Computed values

cubic BAs (F-43m), -0.8% biaxial strain in the (001) plane by PET-OMat-S (machine-learned potential) → cell volume per atom 14 A^3/atom [experiment: unstrained BAs (F-43m): volume 13.63 Å³/atom (diffraction)]
LaCu2Ge2 (I4/mmm) by PET-OMat-S (machine-learned potential) → cell volume per atom 18 A^3/atom
NaI (Fm-3m), +1% biaxial strain in the (111) plane by AM05 → cell volume per atom 35 A^3/atom [experiment: unstrained NaI (Fm-3m): volume 33.90 Å³/atom (diffraction)]
NaLiNb2O6 (R3), (0001)-plane biaxial strain: -3.6%, cell clamped out of plane by GLLB-SC → hole effective mass mh* harmonically averaged over directions 2.532 m0
FeCoPd2 (Fm-3m), on the lattice of FeCoMn2 by r2SCAN → density of electronic states g(E) within roughly 0.2 eV on either side of the Fermi level 0.639 states/eV per atom, average Fermi velocity 4.514 10⁵ m/s, spin polarization near the Fermi level -74.27 %, largest on-site spin moment 3.173 μ_B
InAl2GaO6 (R3) by PBE → ΔEf -2.3 eV per atom
CoCuHg2 (P4/mmm) by PBE → a 3.063 Å, lattice parameter c 6.930 Å, crystal density 13.37 g/cm3, mean nearest-neighbour distance 2.765 Å
half-Heusler MgCuSb by r2SCAN → cell volume per atom 20 A^3/atom [experiment: volume 19.55 Å³/atom (diffraction)]
indium(I) bromide (Cmcm), under 3 GPa pressure by PET-MAD-S 1.6 (machine-learned potential) → cell volume per atom 29 A^3/atom [experiment: InBr (Cmcm) at ambient pressure: volume 32.67 Å³/atom (diffraction)]
WCr3N4 (P-6m2), (11-20)-plane biaxial strain: -2.4%, cell clamped out of plane by SevenNet-0 (machine-learned potential) → E(ε) − E(0) 21.93 meV atom⁻¹, mean in-plane stress σ∥ (positive = tensile) -16.61 GPa
Ga3Al2Sb5 (R3m), +1.5% uniaxial strain along [11-20] by MACE-MPA-0 (machine-learned potential) → E(ε) − E(0) 1.416 meV atom⁻¹, uniaxial tensile stress (negative in compression) 1.008 GPa
ZrGa2-type TiAl2, under biaxial strain of +1.5% in the (001) plane by PET-OMat-S (machine-learned potential) → E(ε) − E(0) 4.242 meV atom⁻¹, mean in-plane stress σ∥ (positive = tensile) 2.780 GPa
Zn2GeSiN4 (P21), +4.5% shear deformation between [001] and [010] by PBE (remark: doubtful) → hole effective mass mh* harmonically averaged over directions 0.753 m0
ScGaSb2 (P3m1) by LDA → C11 65.14 GPa, C12 33.01 GPa, C13 40.10 GPa, C33 90.46 GPa, C44 0.01 GPa
MgAgCu (Imma) by PW91 → density of electronic states g(E) within roughly 0.2 eV on either side of the Fermi level 0.382 states/eV per atom
PdPtS2 (Pmm2) by MACE-MPA-0 (machine-learned potential) → B0 108 GPa
FeTe (Cmcm) by WC → density of electronic states g(E) within roughly 0.4 eV on either side of the Fermi level 1.163 states/eV per atom, largest on-site spin moment 0.604 μ_B [experiment: FeTe (P4/nmm): ordered moment 2 μB (for Fe)]
half-Heusler YNiSb by PBEsol → a 6.272 Å, crystal density 7.253 g/cm3, mean nearest-neighbour distance 2.716 Å [experiment: a = 6.312 Å (diffraction)]
La2ScAlO6 (P4/mmm), at the lattice parameters of La2FeAlO6 by LDA → calculated VBM–CBM gap 2.8 eV
Zn2SnGeO6 (R3) by LDA → hole effective mass mh* harmonically averaged over directions 2.369 m0
indium (Pm-3m) by LDA → density of electronic states g(E) within roughly 0.2 eV on either side of the Fermi level 0.513 states/eV per atom
Pb2MnCuO4 (P4/mmm) by PBE → cell volume per atom 15 A^3/atom
Mo3ReS4Se4 (P3m1), (0001)-plane biaxial strain: +2%, cell clamped out of plane by PBE+D3(BJ) → E(ε) − E(0) 8.470 meV atom⁻¹, mean in-plane stress σ∥ (positive = tensile) 3.712 GPa
manganese(II) chloride (C2/m), +2.25% shear deformation between [100] and [010] by rev-vdW-DF2 → mean nearest-neighbour distance 2.510 Å, shortest Cl nearest-neighbour distance 2.510 Å, distance from Cl to its farthest first-shell neighbor 2.535 Å